{"compound": "defect chalcopyrite ZnGa2Se4", "measured": "ZnGa2Se4 (defect stannite, I-42m): bulk modulus 47 GPa (powder, 300 K, high-pressure X-ray diffraction)", "method": "r²SCAN", "bulk modulus [GPa]": 44}
{"compound": "HfMnAl", "space_group": "Amm2", "method": "r²SCAN", "bulk modulus [GPa]": 107}
{"compound": "Ca7Hf(BO3)6", "space_group": "R-3", "method": "r²SCAN", "bulk modulus [GPa]": 105}
{"compound": "Y3Cu", "space_group": "Pnma", "method": "r²SCAN", "bulk modulus [GPa]": 48}
{"compound": "PbBi4Te7", "space_group": "P-3m1", "method": "r2SCAN+rVV10", "bulk modulus [GPa]": 31}
{"compound": "pyrochlore Er2V2O7", "method": "r²SCAN", "bulk modulus [GPa]": 219}
{"compound": "C6H6O8N4", "space_group": "P21/c", "method": "r2SCAN+rVV10", "bulk modulus [GPa]": 15}
{"compound": "CsLiLa2S4", "space_group": "Cmcm", "method": "r2SCAN+rVV10", "bulk modulus [GPa]": 47}
{"compound": "Ti3Be2Si3", "space_group": "Cmcm", "method": "r²SCAN", "bulk modulus [GPa]": 149}
{"compound": "Cu3MgFe2O8", "space_group": "R-3m", "method": "r²SCAN", "bulk modulus [GPa]": 190}
{"compound": "LaZn2PN4", "space_group": "I-42m", "method": "r2SCAN+rVV10", "bulk modulus [GPa]": 171}
{"compound": "Mg2ScSbO6", "space_group": "R3", "method": "r²SCAN", "bulk modulus [GPa]": 172}
{"compound": "Mo6ZnSi", "space_group": "Pm-3", "method": "r²SCAN", "bulk modulus [GPa]": 252}
{"compound": "La3FeInS7", "space_group": "P63", "method": "r²SCAN", "bulk modulus [GPa]": 55}
{"compound": "Nb5Si3", "space_group": "I4/mcm", "method": "r²SCAN", "bulk modulus [GPa]": 205}
{"compound": "In2S3", "space_group": "R-3c", "measured": "In2S3 (I41/amd): bulk modulus 57 GPa (powder, 300 K, synchrotron X-ray diffraction in a diamond anvil cell)", "method": "r²SCAN", "bulk modulus [GPa]": 83}